ThBe2H2 [P-3m1, no. 164] was studied in r²SCAN, where its atomic volume equals 11.6 A^3/atom.

monoclinic Ga2Se3 was studied in r2SCAN+D4, where its magnetic moment equals 0.00 μB/atom.

Li2CoO3 [Cmc2_1, no. 36] was studied in r2SCAN+U, where its atomic volume equals 10.6 A^3/atom.

GeS2 [Cmc2_1, no. 36] (gap: HSE06, wavelength: 589, thickness: 500) was studied in r2SCAN with independent particles and HSE06's gap, where its spread in the absorption edge across light polarizations equals 0.90 eV, its α(589 nm) equals 0.00 per μm, its maximum theoretical power conversion efficiency (PCE) of a solar absorber layer 500 nm thick equals 5.8 % and its ε∞ (IPA) equals 5.34.

Zn2Os(CN)6 [Immm, no. 71] was studied in r2SCAN+rVV10, where its atomic volume equals 22.3 A^3/atom.

AcTc4Sn2 [Cmmm, no. 65] was studied in PBEsol with the coupling to phonons, where its γ equals 9.99 mJ/(mol K²).

ZrBr2Cl [Cmcm] was studied in r2SCAN+rVV10, where its calculated density equals 4.07 g/cm^3, its formation energy ΔEcp relative to the most competing phases equals 6 meV atom⁻¹, its cohesive energy equals 4.32 eV atom⁻¹ and its N(EF) equals 0.17 per eV per atom.

Within r²SCAN, NiGeS [Cc, no. 9] is found to have a high-frequency relative permittivity of 18.68, a minimum optical vibrational frequency of 95 cm⁻¹, a maximum phonon frequency ω_max at Γ (with NAC) of 395 cm⁻¹, a maximum principal refractive index n_max of 4.53 and an average Born effective charge of Ni of -1.77 e.

Within HSE06, KTl(CN)4 [Cmmm] is found to have a theoretical band gap of 5.63 eV.

Within a learned potential, on a structure that the potential relaxed and DFT didn't, BeP2O6 [C2/m, no. 12] is found to have a mean atomic volume of the structure optimised with a machine-learned potential and not with DFT of 15.33 A^3/atom, a ΔEf with both energy and relaxation from an ML potential instead of DFT of -2.615 eV atom⁻¹ and a MLIP energy above competing phases (MLIP-relaxed structure, no DFT relaxation) of 33 meV atom⁻¹. When BeP2O6 (P21/c) is measured, the volume is 11.51 Å³/atom (diffraction).

ZnBe3Te4 [P-43m, no. 215] was studied in r²SCAN, where its electron density-of-states effective mass equals 0.309 m0, its smallest principal value of the conduction-band effective mass tensor equals 0.34 m0, its effective electron mass mn* in the direction of largest mass equals 0.34 m0, its energy of the next band above the CBM at the same k-point, relative to the CBM equals 0.23 eV, its density of states effective mass of holes mdh equals 1.57 m0 and its effective hole mass mh* along the direction of smallest mass equals 0.473 m0.

Ca2Mg14Ag3 [R-3m, no. 166] was studied in PBEsol, where its calculated density equals 2.89 g/cm^3 and its N(EF) equals 0.44 per eV per atom.

CaYRu4Si4 [P4/mmm, no. 123] was studied in PBEsol with the coupling to phonons, where its γ equals 17.69 mJ/(mol K²).

Within HSE06, GaAlCl4 [I4_1/a, no. 88] is found to have a theoretical direct band gap of 5.33 eV.

Within r²SCAN, SrYIr4 [F-43m, no. 216] is found to have an atomic volume of 18.4 A^3/atom.

Within r²SCAN, MnMoN2 [R3m, no. 160] is found to have an electron density-of-states effective mass of 4.23 m0, a smallest principal value of the conduction-band effective mass tensor of 0.76 m0, an effective electron mass mn* in the direction of largest mass of 2.12 m0, an energy of the next band above the CBM at the same k-point, relative to the CBM of 0.58 eV, a density of states effective mass of holes mdh of 1.86 m0 and an effective hole mass mh* along the direction of smallest mass of 0.92 m0.

hexagonal La2O2S [P-3m1] (temperature: 300) was studied in Boltzmann equation in PET-MAD, on a structure that the potential relaxed and DFT didn't, where its coherence (tunnelling) conductivity normalised to total κL at 300 K (BTE, MLIP force constants) equals 1 %, its four-phonon scattering fraction for heat-carrying phonons at 300 K (BTE, MLIP) equals 5 % and its phonon mean free path at 50% cumulative lattice thermal conductivity at 300 K (BTE, machine-learning potential) equals 68.0 nm.

Within r²SCAN, CuGeBO4 [I-4, no. 82] is found to have an atomic volume of 10.6 A^3/atom.

Within HSE06, HgGaF4 [P-1, no. 2] is found to have a theoretical direct band gap of 4.75 eV, a calculated density of 5.68 g/cm^3 and a formation energy ΔEcp relative to the most competing phases of -1 meV atom⁻¹.

Within r2SCAN+rVV10, K2Zn [Pnma, no. 62] is found to have a width of the energy window where the principal components of Re ε differ in sign of 0.23 eV, a CIELAB chroma C*ab of 12, a CIELAB L* of 85, a colour coordinate a* of -4, a CIELAB yellow-blue coordinate b* of 11 and a minimum principal-axis plasma energy ħω_p,min of 2.01 eV.

KCrTe3 [Cmcm, no. 63] was studied in r2SCAN+rVV10, where its calculated density equals 5.07 g/cm^3, its cohesive energy equals 3.06 eV atom⁻¹ and its N(EF) equals 0.26 per eV per atom.

Within vdW-DF-cx, SrCaCu2O4 [Amm2] is found to have an atomic volume of 13.3 A^3/atom.

RbBO2 [Fd-3m, no. 227] was studied in r²SCAN (remark: without LO-TO splitting), where its maximum zone-center phonon frequency (no LO-TO splitting) equals 985 cm⁻¹.

Within an independent-particle absorption spectrum (r2SCAN+rVV10, shifted to HSE06's gap), K2TiP2 [Ibam, no. 72] is found to have an ε∞ (IPA) of 7.26, a Δn(ω→0) in the IPA of 1.084, a zero-frequency IPA refractive index n(0) of 2.70, a spread in the absorption edge across light polarizations of 0.77 eV and a theoretical blueshift of the optical absorption onset from the electronic band gap of 0.14 eV.

Within r²SCAN, Ti2O3(OH)2·2H2O [Pmn2_1, no. 31] is found to have an atomic volume of 8.9 A^3/atom.

Within r²SCAN, Sn2SCl2 [Fdd2, no. 43] is found to have a heat of formation of -0.80 eV atom⁻¹.

Cd2Br5(CN) [Cm, no. 8] was studied in r2SCAN+rVV10, where its theoretical Kane energy EP of the lowest direct interband transition equals 0.00 eV.

Within PBEsol, Ba2Sr2Sn3Si [Imm2, no. 44] is found to have a calculated density of 5.07 g/cm^3 and a N(EF) of 0.36 per eV per atom.

CaB2S4 [R-3, no. 148] was studied in HSE06, where its theoretical direct band gap equals 3.88 eV, its calculated density equals 2.12 g/cm^3 and its formation energy ΔEcp relative to the most competing phases equals 56 meV atom⁻¹.

As8O11 [P-1] was studied in r²SCAN, where its theoretical band gap equals 2.87 eV.

Within HSE06 with spin-orbit coupling where it matters, MgGe2As2S2 [P-3m1, no. 164] is found to have an average electron effective mass of 0.31 m0.

Within r2SCAN+rVV10, Rb2CaS2 [Ibam, no. 72] is found to have an atomic volume of 34.0 A^3/atom.